Simulation summary

EuPd2Ge2 [P4/nmm] was studied in PET-OMat-S (machine-learned potential), where its bulk modulus B equals 90 GPa. BiScO3 [R3c] (at 5 GPa) was studied in CHGNet 0.3.0 (machine-learned potential), where its bulk modulus B equals 124 GPa. MnCoPtNi5 [Pmmm] was studied in PET-OMat-S (machine-learned potential), where its bulk modulus B equals 180 GPa. Within DFT-PBEsol, B4AlNSb4 [R3m] is found to have a bulk modulus B of 107 GPa. BaCaPd2Si2 [Pmm2] was studied in PET-MAD-S 1.6 (machine-learned potential), where its bulk modulus B equals 72 GPa. Within DFT-r2SCAN, GaBP2 [P-4m2] is found to have a bulk modulus B of 121 GPa. LuTe [Fm-3m] (on the lattice of LuSe) was studied in DFT-PBEsol, where its bulk modulus B equals 171 GPa. pyrite PtP2 was studied in DFT-PBE, where its bulk modulus B equals 176 GPa. Within MACE-MPA-0 (machine-learned potential), Pt4InGa [P-6m2] is found to have a bulk modulus B of 188 GPa. Co9Pt2Pd [P4/mmm] was studied in SevenNet-l3i5 (machine-learned potential), where its bulk modulus B equals 193 GPa. Within MACE-MPA-0 (machine-learned potential), PbSn3O8 [Cmmm] is found to have a bulk modulus B of 159 GPa. Within SevenNet-l3i5 (machine-learned potential), Ga6AlP3As4 [R3m] is found to have a bulk modulus B of 65 GPa. NiRu2Co [P-6m2] was studied in MACE-MPA-0 (machine-learned potential), where its bulk modulus B equals 251 GPa. Within SevenNet-0 (machine-learned potential), Co [Fm-3m] is found to have a bulk modulus B of 123 GPa. Experimentally, it has a bulk modulus of 182 GPa (300 K). Hf2VC3 [P21/m] was studied in PET-OMat-S (machine-learned potential), where its bulk modulus B equals 244 GPa. ZrGe4SiN8 [R3m] was studied in PET-OMAD-S (machine-learned potential), where its bulk modulus B equals 235 GPa. Within MACE-MPA-0 (machine-learned potential), H2Mg2SiO5 [Imm2] is found to have a bulk modulus B of 69 GPa. Within CHGNet 0.3.0 (machine-learned potential), stishovite (SiO2) is found to have a bulk modulus B of 208 GPa. Experimentally, it has a bulk modulus of 306 GPa (stishovite, isothermal). Within DFT-PBEsol, LiAgH2 [R-3m] is found to have a bulk modulus B of 40 GPa. Within SevenNet-l3i5 (machine-learned potential), Ga5PAs4 [R3m] is found to have a bulk modulus B of 62 GPa. Zr2TiVC4 [Pmmm] was studied in SevenNet-l3i5 (machine-learned potential), where its bulk modulus B equals 231 GPa. Within DFT-r2SCAN, AuCu3-type YSn3 [Pm-3m] is found to have a bulk modulus B of 63 GPa. zinc-blende HgS was studied in DFT-PBEsol, where its bulk modulus B equals 60 GPa. In experiments on HgS (cinnabar, P3121), the bulk modulus is 19.4 GPa (powder, compressibility data). CaPbSn2O6 [P4/mmm] was studied in MACE-MPA-0 (machine-learned potential), where its bulk modulus B equals 149 GPa.